Calculated properties

| formula | space group | functional | calculated band gap [eV] | expt. |
|---|---|---|---|---|
| Rb3Mn2Cl8 | Amm2, #38 | r2SCAN+U | 0.0 | - |
| RbSb4O6I | P6/mmm, #191 | HSE06 | 3.4 | - |
| NaN3 | P63/mmc | rev-vdW-DF2 | 3.0 | - |
| Bi2OS2 | P4/nmm, #129 | G0W0 with spin-orbit coupling | 0.8 | band gap 0.99 eV (tetragonal layered, CeOBiS2 type, powder, diffuse reflectance) |